{"compound": "Ir1 Pt1 Si2 (100) surface", "space_group": "Pmn21", "system": "5.3 Å film", "method": "PET-MAD-S 1.6 (machine-learned potential)", "specific surface energy [J/m^2]": 1.97}
{"compound": "Ca1 Ge1 Si1", "space_group": "R3m", "method": "DFT-PBE", "Debye temperature from elastic constants [K]": 410.5}
{"compound": "Ba3 O9 Sn1 Zr2", "space_group": "Cmmm", "method": "DFT-PBE", "bulk modulus K [GPa]": 145}
{"compound": "Cu2 O3 Sr1 (100) surface", "space_group": "Pmmn", "system": "6.0 Å film", "method": "DFT-PBE", "average distance from each atom to its closest neighbor [angstrom]": 2.020, "film thickness measured between the outermost atomic centers [angstrom]": 4.106, "shortest interatomic distance [angstrom]": 1.872}
{"compound": "C1 N3 Nb2 W2", "space_group": "Pm", "system": "Mo(W) center (next to 2 C and 4 N), 1 in 6", "method": "DFT-PBEsol", "ΔE_sub [eV]": -0.20}
{"compound": "Al1 Ga1 In1 N3", "space_group": "P3m1", "system": "N(i)^0 center, 24-atom cell", "method": "DFT-PBEsol", "maximum atomic displacement in the host lattice [angstrom]": 0.676}
{"compound": "Al3 As1 Ga2 Sb4", "space_group": "Cm", "system": "V(Ga)^0 center (next to 4 Sb), 30-atom cell", "method": "PBEsol+D3", "calculated gap between the highest occupied and lowest unoccupied levels [eV]": 0.000}
{"compound": "Al4 Ti1", "space_group": "C2/m", "method": "DFT-PBE", "lattice constant a [angstrom]": 5.082, "b-axis lattice constant [angstrom]": 2.939, "unit cell dimension c [angstrom]": 11.33, "density ρ [g/cc]": 3.093, "average distance from each atom to its closest neighbor [angstrom]": 2.794, "mean interatomic distance between titanium and its 12 nearest neighbouring atoms [angstrom]": 2.869}
{"compound": "thortveitite-type Mg2As2O7", "space_group": "C2/m", "method": "DFT (r2SCAN)", "calculated minimum vertical band gap [eV]": 4.167}
{"compound": "Mo3Sn", "space_group": "P63/mmc", "system": "(0001) surface, 7.0 Å film", "method": "DFT-PBE", "density of states N(E) averaged over approximately E_F ± 0.2 eV [states/eV per atom]": 0.631}
{"compound": "beta-Si3N4", "system": "Sb(Si) center, 1 in 12", "method": "PBE+D3(BJ)", "remark": "doubtful: it includes the strain energy of another functional's geometry", "ΔE_sub [eV]": 6.98}
{"compound": "ordered Zr0.4Ti0.6N", "space_group": "I4/mmm", "system": "C(N) center (next to 1 Ti and 5 Zr), 20% C", "method": "DFT (r2SCAN)", "density of states N(E) averaged over approximately E_F ± 0.4 eV [states/eV per atom]": 0.382}
{"compound": "Ge2 S3 Sn1", "space_group": "P3m1", "method": "DFT-PBEsol", "calculated energy gap [eV]": 0.19}
{"compound": "Al4 Mo1 Ru1", "space_group": "Cmmm", "method": "DFT-PBE", "remark": "without LO-TO splitting", "ω_max(Γ) [cm^-1]": 356}
{"compound": "alpha-quartz SiO2", "space_group": "P3121", "measured": "SiO2 (P42/mnm): optical gap = 8.75 eV (single crystal, 290 K, optical absorption threshold)", "method": "HSE06@PBE", "calculated minimum vertical band gap [eV]": 7.987}
{"compound": "Rh", "space_group": "Fm-3m", "system": "(111) surface, 11.1 Å film", "measured": "work function = 5.2 eV (single crystal, (111) face)", "method": "DFT (r2SCAN)", "E_vac − E_F [eV]": 5.13}